DFT results

Task: estimate the PBE+D3(BJ) result for Nb<sub>3</sub>WS<sub>7</sub>Se in P3m1 (+0.5% equibiaxial strain in (0001)) (remark: doubtful).
Answer: mean density of states in a window of roughly ±0.4 eV centred on E<sub>F</sub> 0.532 states/eV per atom

Task: estimate the r2SCAN+D3(BJ)-ATM result for MoNaSO in R3m (+2% equibiaxial strain in (0001)).
Answer: V/N 13.8 A^3/atom

Q: What does PET-OMAD-S (machine-learned potential) give for ordered Al<sub>0.5</sub>Ga<sub>0.5</sub>Sb in P3m1?
A: The ΔE<sub>f</sub> is -0.12 eV atom⁻¹.

Q: What does PET-MAD-S 1.6 (machine-learned potential) give for ordered Hf<sub>0.5</sub>Zr<sub>0.5</sub>Se<sub>2</sub> in Cmmm?
A: The V/N is 26.1 A^3/atom.

Q: What does LDA give for SnCuNiCo in P2<sub>1</sub>/m (uniaxial strain ∥ [001]: +1.5%)?
A: The calculated energy band gap is 0.00 eV.

Task: estimate the PBE result for ordered K<sub>0.5</sub>Na<sub>0.5</sub>TaO<sub>3</sub> in P4/mmm.
Answer: ΔE<sub>f</sub> -2.66 eV atom⁻¹

Task: estimate the MACE-MPA-0 (machine-learned potential) result for ordered PtGe<sub>0.25</sub>Si<sub>0.75</sub> in Pm (uniaxial strain ∥ [010]: +0.5%).
Answer: V/N 15.6 A^3/atom

Task: estimate the LDA result for NaGeI<sub>3</sub> in Pm-3m.
Answer: calculated energy band gap 0.34 eV

Task: estimate the TPSS result for SnGe3S4 in Cm.
Answer: electron effective mass m* 0.19 mₑ

Q: What does HSE06@PBE give for a sheet of GaSe (biaxially strained in plane by +1%)?
A: The calculated energy band gap is 2.76 eV.

Task: estimate the PW91 result for CoF<sub>2</sub> in P4<sub>2</sub>/mnm (+1.6% equibiaxial strain in (001)).
Answer: lowest zone-center optical phonon frequency (negative if imaginary) 96.04 1/cm

Q: What does PET-OMat-S (machine-learned potential) give for GeSi<sub>2</sub>N<sub>4</sub> in Cc?
A: The V/N is 10.4 A^3/atom.

Task: estimate the PBE result for ScGaO3 in R3c.
Answer: V/N 11.0 A^3/atom

Q: What does PBEsol give for wurtzite CdSe in P6<sub>3</sub>mc?
A: The hole conductivity effective mass (directional harmonic mean) is 0.167 mₑ.
As measured, it has a hole mass of 0.6 m_e.

Q: What does PBE give for WVN<sub>2</sub> in P3m1?
A: The net magnetic moment μ is 0.16 μ_B/atom.

Q: What does PBE give for monoclinic ZrO<sub>2</sub> (at a pressure of 7.5 GPa)?
A: The enthalpy with the P42/nmc phase taken as zero is -15.99 meV/atom.

Q: What does LDA give for ordered Zr<sub>0.25</sub>Hf<sub>0.75</sub>Si in Pm (remark: doubtful: it includes the strain energy of another functional's geometry)?
A: The energy relative to the Cmc21 ordering with 40% unlike pairs is 0.164 meV/atom.

Q: What does PBE give for K2Te3 in Pnma (remark: doubtful: it includes the strain energy of another functional's geometry)?
A: The ΔE<sub>f</sub> is -0.70 eV atom⁻¹.

Task: estimate the PBEsol result for YLuO<sub>3</sub> in P3m1.
Answer: lowest zone-center optical phonon frequency (negative if imaginary) 122.8 1/cm, mean clamped-ion dielectric constant 4.440, mean long-wavelength refractive index 2.107 and optical birefringence (extraordinary minus ordinary) -0.036

Task: estimate the PBEsol result for Co<sub>4</sub>Rh in R-3m (uniaxial strain ∥ [0001]: +1.5%).
Answer: calculated energy band gap 0.00 eV

Task: estimate the PET-MAD-S 1.6+D3(BJ) (machine-learned potential) result for Sr2SeSO2 in Cc (+3% biaxial strain in the (001) plane).
Answer: strain energy per atom 13.90 meV/atom and average in-plane normal stress (+ tensile, − compressive) 3.319 GPa

Q: What does PBEsol give for NbTaN in P4/nmm?
A: The V/N is 12.9 A^3/atom.

Q: What does PBE give for ordered SnS<sub>0.8</sub>Se<sub>0.2</sub> in Immm?
A: The a is 4.164 angstrom, the lattice parameter b is 5.898 angstrom, the lattice constant c is 20.82 angstrom, the density is 5.201 g/cm³ and the average distance from each atom to its closest neighbor is 2.923 angstrom.

Q: What does PBEsol give for Pb2SnTiO6 in P4mm?
A: The calculated energy band gap is 2.24 eV.

Task: estimate the rev-vdW-DF2 result for Y2Ge2Te5 in P-3m1.
Answer: calculated energy band gap 0.91 eV

Q: What does PBE+U give for MnBa<sub>2</sub>SeO<sub>6</sub> in R-3m?
A: The a is 5.807 angstrom and the lattice constant c is 28.92 angstrom.

Task: estimate the EAM (force field) result for AuCu<sub>2</sub>Ag in P3m1 (+2.4% equibiaxial strain in (10-10)).
Answer: strain energy per atom 7.075 meV/atom and average in-plane normal stress (+ tensile, − compressive) 3.068 GPa

Task: estimate the LDA result for ordered InP<sub>0.5</sub>As<sub>0.5</sub> in P-4m2 (uniaxial strain ∥ [001]: +2%).
Answer: strain energy per atom 1.781 meV/atom and uniaxial tensile stress (negative in compression) 1.126 GPa

Q: What does PBE give for SiGe in R3m (+1% biaxial strain in the (0001) plane)?
A: The lowest zone-center optical phonon frequency (negative if imaginary) is 89.28 1/cm.

Task: estimate the PBE result for Al<sub>2</sub>InScO<sub>6</sub> in R3 (uniaxial strain ∥ [0001]: -3%).
Answer: average Poisson strain 0.524 %

Q: What does PBE+D3(BJ) give for Sb<sub>2</sub>Te<sub>3</sub> in R-3m?
A: The V/N is 31.5 A^3/atom.
Experiment gives it a volume of 31.24 Å³/atom (diffraction).

Q: What does PBE give for FeMnLaGe<sub>2</sub> in I-4m2 (uniaxially strained by +4.5% along [110], zero transverse strain)?
A: The average distance from each atom to its closest neighbor is 2.614 angstrom, the smallest first-neighbour distance of germanium is 2.460 angstrom and the maximum first-shell Ge–neighbour separation r<sub>max</sub> is 2.460 angstrom.